Ba2RuO3N (space group Immm) was studied in r²SCAN, where its shear elastic modulus equals 63 GPa and its Young's modulus equals 163 GPa.
CuGeNbO5 (space group #143) (without spin polarization) was studied in r²SCAN, where its density equals 5.64 g/cm³ and its cohesive energy equals 5.53 eV/atom.
In the lab, ScF3 (Pm-3m) shows a bulk modulus of 61 GPa (290 K, neutron powder diffraction). Within r²SCAN, ScF3 (space group P-31c) is found to have a bulk modulus of 30 GPa.
YAuF6 (space group #89) was studied in r²SCAN, where its total magnetic moment per atom equals 0.0 Bohr magnetons per atom.
Within r²SCAN+rVV10, Ag2CuSbO4 (space group #14) is found to have a calculated minimum direct energy gap of 0.85 eV.
Within r²SCAN+U, AgCuMn2Cr2O8 (space group #44) is found to have a shear elastic modulus of 52 GPa and a Young's modulus of 142 GPa.
Within r²SCAN, NbOsIr (space group #141) is found to have a shear elastic modulus of 152 GPa and a Young's modulus of 393 GPa.
CaNiScO4 (space group #7) was studied in r²SCAN+U, where its density equals 4.33 g/cm³ and its ΔE vs. competing phases equals 108 meV/atom.
Within r²SCAN, W3N5 (space group C2) is found to have a total magnetic moment per atom of 0.0 Bohr magnetons per atom.
The (10-12) surface of Fe3Ni (space group #194) was studied in r²SCAN (remark: perhaps lowered by a distortion), where its γ_surf equals 2.3 J/m².
Within HSE, Au3HSe2O8 (space group #12) is found to have a calculated E_gap of 2.6 eV.
Within r²SCAN, Ca7B2 (space group #26) is found to have a calculated E_gap of 0.0 eV.
Within r²SCAN, the (311) surface of Y4BiO4I (space group #65) is found to have an IP of 4.4 eV.
Within r²SCAN, Th3SeS2 (space group #187) is found to have a bulk modulus of 95 GPa.
TaNb7Mn16Sn8 (space group #225) (double counting: fixed, bands: r2scan, kelvin: 600) was studied in r²SCAN+DMFT at 600 K with a fixed double counting, paramagnetic, where its DMFT bandgap Eg in the PM phase equals 0.0 eV, its largest persistent on-site moment along one axis in the paramagnetic DMFT solution equals 0.98 Bohr magnetons and its largest instantaneous local magnetic moment along one axis from DMFT equals 2.22 Bohr magnetons.
Within r²SCAN, CoPb (space group #147) (remark: the magnetic order is undecided) is found to have a total magnetic moment per atom of 0.9 Bohr magnetons per atom.
NiFe3O5F (space group #4) was studied in r²SCAN+U, where its bulk modulus equals 192 GPa.
Within r²SCAN, MgCrRu2 (space group #225) (remark: the magnetic order is undecided) is found to have a total magnetic moment per atom of 0.0 Bohr magnetons per atom.
Within r²SCAN, BaMnIn3 (space group #221) is found to have a cell volume per atom of 28 Å³/atom.
Pb2TiO6 (space group #29) (without spin polarization) was studied in r²SCAN+rVV10, where its calculated minimum direct energy gap equals 0.26 eV.
Ac3BiTe3 (space group #161) was studied in r²SCAN+rVV10, where its total magnetic moment per atom equals 0.0 Bohr magnetons per atom.
Within r²SCAN+rVV10, SrAg2F4 (space group #129) is found to have a total magnetic moment per atom of 0.0 Bohr magnetons per atom.
Sr2YCrO5 (space group #129) was studied in r²SCAN+U, where its density equals 5.16 g/cm³.
The (100) surface of Mn4Rh2AlGe (space group I4mm) was studied in r²SCAN, where its work function φ equals 4.6 eV.